Task: estimate the r2SCAN meta-GGA result for LuMnVO4 [P4122].
Answer: shear modulus 58 GPa and Young's modulus (Y) 155 GPa

Task: estimate the r²SCAN+rVV10 result for tetragonal Ga5AgBa4Se12 [P-4].
Answer: shear modulus 16 GPa and Young's modulus (Y) 43 GPa

Task: estimate the r2SCAN meta-GGA result for triclinic Al6InAg24GdF48 [P-1].
Answer: shear modulus 11 GPa and Young's modulus (Y) 32 GPa

Task: estimate the r2SCAN meta-GGA result for cubic TiO [Pm-3m].
Answer: shear modulus 65 GPa and Young's modulus (Y) 178 GPa

Q: What does r²SCAN+U give for ZnFe2(SeO3)4 [Pc]?
A: The shear modulus is 27 GPa and the Young's modulus (Y) is 69 GPa.

Task: estimate the r2SCAN meta-GGA result for tetragonal Ba8O9 [I4/mmm].
Answer: shear modulus 36 GPa and Young's modulus (Y) 94 GPa

Q: What does r²SCAN+rVV10 give for hexagonal BN [P6_3mc]?
A: The shear modulus is 406 GPa and the Young's modulus (Y) is 907 GPa.
Experimentally, BN (phase not stated) has a Young's modulus of 83 GPa (ceramic, hot-pressed, 5% porosity). Experimentally, BN (zincblende, F-43m) has a shear modulus of 399 GPa (single crystal, Brillouin scattering).

Q: What does r²SCAN+rVV10 give for monoclinic Nb3Ge5As [C2]?
A: The shear modulus is 116 GPa and the Young's modulus (Y) is 279 GPa.

Task: estimate the r2SCAN meta-GGA result for orthorhombic Hf2CeN4 [Cmcm].
Answer: shear modulus 122 GPa and Young's modulus (Y) 309 GPa

Q: What does r²SCAN+U give for triclinic InFe15CaSi15O48 [P1]?
A: The shear modulus is 45 GPa and the Young's modulus (Y) is 117 GPa.

Q: What does r2SCAN meta-GGA give for orthorhombic perovskite NbAgO3 [Pbcm]?
A: The shear modulus is 49 GPa and the Young's modulus (Y) is 133 GPa.

Task: estimate the r2SCAN meta-GGA result for MnAl3As4 [P-43m].
Answer: shear modulus 17 GPa and Young's modulus (Y) 47 GPa

Q: What does r²SCAN+U give for tetragonal CoRb2As2O7 [P-42_1m]?
A: The shear modulus is 21 GPa and the Young's modulus (Y) is 55 GPa.

Task: estimate the r2SCAN meta-GGA result for cubic Al2IrFe [Fm-3m].
Answer: shear modulus 108 GPa and Young's modulus (Y) 272 GPa

Q: What does r²SCAN+rVV10 give for rhombohedral AlAgS2 [R-3m]?
A: The shear modulus is 21 GPa and the Young's modulus (Y) is 58 GPa.

Task: estimate the DFT (PBEsol) result for Li2CuAl [Pmmm].
Answer: shear modulus 32 GPa and Young's modulus (Y) 81 GPa

Task: estimate the r²SCAN+U result for rhombohedral Mn3NiMgO8 [R-3m].
Answer: shear modulus 74 GPa and Young's modulus (Y) 184 GPa

Q: What does r²SCAN+rVV10 give for orthorhombic Zn3SbTe2 [Cmc2_1]?
A: The shear modulus is 14 GPa and the Young's modulus (Y) is 37 GPa.

Q: What does r²SCAN+rVV10 give for rhombohedral Au2La8CsGe2As5Te2 [R-3m]?
A: The shear modulus is 35 GPa and the Young's modulus (Y) is 88 GPa.

Q: What does r2SCAN meta-GGA give for tetragonal Mn7SiSb2 [I4mm]?
A: The shear modulus is 39 GPa and the Young's modulus (Y) is 100 GPa.

Task: estimate the r²SCAN+rVV10 result for hexagonal Sr4BaO5 [P6_3/mmc].
Answer: shear modulus 53 GPa and Young's modulus (Y) 134 GPa

Q: What does r²SCAN+U+rVV10 give for Cu2O [P21/m]?
A: The shear modulus is 7 GPa and the Young's modulus (Y) is 21 GPa.
In the lab, Cu2O (cuprite, Pn-3m) shows a shear modulus of 10.35 GPa and a Young's modulus of 30.12 GPa.

Task: estimate the r2SCAN meta-GGA result for monoclinic SnTiCa2O6 [P2_1/c].
Answer: shear modulus 101 GPa and Young's modulus (Y) 254 GPa

Task: estimate the r2SCAN meta-GGA result for HfNbSi [I4/mmm].
Answer: shear modulus 66 GPa and Young's modulus (Y) 174 GPa

Task: estimate the r²SCAN+rVV10 result for rhombohedral ScYN2 [R-3m].
Answer: shear modulus 143 GPa and Young's modulus (Y) 343 GPa

Q: What does r2SCAN meta-GGA give for tetragonal Al2Ti6N [I4/mmm]?
A: The shear modulus is 51 GPa and the Young's modulus (Y) is 138 GPa.

Task: estimate the r2SCAN meta-GGA result for monoclinic Al2Si2O7 [C2/m].
Answer: shear modulus 76 GPa and Young's modulus (Y) 202 GPa

Q: What does r2SCAN meta-GGA give for La3CuO3Se2 [P4/nmm]?
A: The shear modulus is 28 GPa and the Young's modulus (Y) is 75 GPa.

Task: estimate the r2SCAN meta-GGA result for Ta3Ru8Sn5 [Cm].
Answer: shear modulus 88 GPa and Young's modulus (Y) 229 GPa

Task: estimate the r²SCAN+rVV10 result for monoclinic Bi3Lu5S12 [Pm].
Answer: shear modulus 31 GPa and Young's modulus (Y) 81 GPa

Q: What does r²SCAN+U give for NiPtO3 [P21/c]?
A: The shear modulus is 92 GPa and the Young's modulus (Y) is 242 GPa.

Task: estimate the r2SCAN meta-GGA result for tetragonal Zr2Sc5N9 [P4/mmm].
Answer: shear modulus 93 GPa and Young's modulus (Y) 238 GPa